Computed values

Calculations on InAu₂Sb (R3̄m, no. 166) with PET-OMat-S (machine-learned potential) (remark: doubtful: it relaxed to a cell whose proportions differ from the given one's by over 8%) yield a volume of 23.8 Å³/atom.

With HSE12s, we obtain for Mg2Rh3In (Cmmm) a volume of 15.1 Å³/atom.

With r²SCAN, we obtain for VSe4 (P4/mcc) a volume of 21.3 Å³/atom.

With LDA, we obtain for SnGe2Si5 (Pmm2) (-1.2% biaxial strain in the (100) plane) a volume of 21.4 Å³/atom.

With PET-OMat-S (machine-learned potential), we obtain for IrPt2Sn (P4/mmm) a volume of 16.3 Å³/atom.

Calculations on Cs₂SeI₄ (I4/mmm, no. 139) ((001) in-plane biaxial strain of -1.2%) with WC yield a volume of 49.1 Å³/atom.

With HSE06, we obtain for Nb₂VN₃ (Amm2, no. 38) a volume of 9.9 Å³/atom.

With MACE-MPA-0 (machine-learned potential), we obtain for BaCdPt₂O₆ (Amm2, no. 38) a volume of 13.1 Å³/atom.

With HSE06, we obtain for BaAg₂SiS₂Te₂ (C2, no. 5) ((001) in-plane biaxial strain of +0.8%) a volume of 28.4 Å³/atom.

With LAK, we obtain for niobium subcarbide (Nb₂C) (P3̄m1, no. 164) ((101̄0) in-plane biaxial strain of +2.4%) a volume of 15.2 Å³/atom.

With LDA, we obtain for Sn₄AsI₂Br₃ (C2/m, no. 12) a volume of 32.3 Å³/atom.

With N12, we obtain for LaYAuZn (P4mm, no. 99) a volume of 24.1 Å³/atom.

With PBEsol, we obtain for CoSn2 (Fm-3m) (+1% biaxial strain in the (001) plane) a volume of 19.3 Å³/atom. In experiments on unstrained CoSn2 (I4/mcm), the volume is 18.42 Å³/atom (diffraction).

With rVV10, we obtain for HgSbP (P3m1) a volume of 29.2 Å³/atom.

With MS0, we obtain for Cs₂SrMnBr₆ (Fm3̄m, no. 225) a volume of 36.9 Å³/atom.

With MACE-MPA-0 (machine-learned potential), we obtain for BaSrAg₂Ga₆ (Amm2, no. 38) a volume of 22.9 Å³/atom.

With N12, we obtain for AgCuGa2Te2S2 (C2) a volume of 23.6 Å³/atom.

With r²SCAN, we obtain for Ba₂ScLiO₄ (P4/mmm, no. 123) a volume of 17.0 Å³/atom.

With PET-OMAD-S (machine-learned potential), we obtain for Y₂SiGe₃ (C222₁, no. 20) a volume of 20.5 Å³/atom.

Calculations on Hf₂ZrWN₄ (P3m1, no. 156) with mBEEF yield a volume of 11.1 Å³/atom.

Calculations on CsKNaSb (P3̄m1, no. 164) with LDA yield a volume of 37.7 Å³/atom.

With MACE-MPA-0 (machine-learned potential), we obtain for LaTa₂Ge₂ (I4/mmm, no. 139) a volume of 21.0 Å³/atom.

With PET-OMat-S (machine-learned potential), we obtain for TaSi₂C₃ (Imm2, no. 44) a volume of 11.7 Å³/atom.

With r²SCAN, we obtain for MoPtCu (P6̄m2, no. 187) a volume of 14.1 Å³/atom.